Calculated properties

| Crystal | Space group | System | Theory | Remark | Result | experimental value |
|---|---|---|---|---|---|---|
| InSb | - | (100)-cut slab, thickness ≈ 12 Å, N substituted for the outermost Sb | PBEsol | - | density of states within about 0.2 eV of the Fermi level 0.417 states/eV per atom | - |
| GaSb | No. 119 | - | PBEsol | - | density of states within about 0.2 eV of the Fermi level 0.383 states/eV per atom; mean Fermi velocity 12.24 10⁵ m/s | - |
| BiCuSeO | No. 129 | - | HSE06 | - | calculated band gap 1.1 eV | band gap = 0.84 eV (tetragonal ZrSiCuAs-type, powder, UV-Vis-NIR diffuse reflectance) |
| CdZnO2 | - | (11-20) film, about 8 Å thick (on the ordered crystal's own axes), with Hg for the outermost Cd | PBEsol | - | calculated smallest direct gap 1.058 eV | - |
| Sr2ZnBi2 | No. 72 | substitutional lanthanum on the strontium site (LaSr), 25% La doping | vdW-DF | doubtful | density of states within about 0.4 eV of the Fermi level 0.292 states/eV per atom | - |
| AgAl | No. 166 | - | PBEsol | - | density of states within about 0.2 eV of the Fermi level 0.320 states/eV per atom; mean Fermi velocity 10.06 10⁵ m/s | - |
| ordered Sn0.75Ge0.25Se2 | No. 10 | freestanding sheet, 1-layer | r2SCAN+D3(BJ) | - | energy of formation -0.3 eV per atom | - |
| Zn3SSeTe (11-20) surface | No. 156 | 6.0 Å slab | PBEsol | - | electron affinity 3.7 eV | - |
| ordered Hf0.5Ti1.5N | No. 31 | substitutional carbon on the nitrogen site (CN) (next to 2 Hf and 4 Ti), 25% C doping | PBEsol | - | density of states within about 0.4 eV of the Fermi level 0.544 states/eV per atom | - |
| BeZrB (11-20) surface | No. 187 | 5.1 Å slab | r2SCAN | - | calculated band gap 0.0 eV | - |
| C54 TiGe2 (010) surface | No. 70 | 10.7 Å slab | vdW-DF2 | doubtful: it includes the strain energy of another functional's geometry | surface energy 0.7 J/m² | - |
| ordered GaSe0.5S0.5 | No. 187 | substitutional silicon on the gallium site (SiGa) (next to 1 Ga and 3 Se), substituted fraction x = 1/16 | LDA | doubtful: it includes the strain energy of another functional's geometry | substitution energy 1.6 eV | - |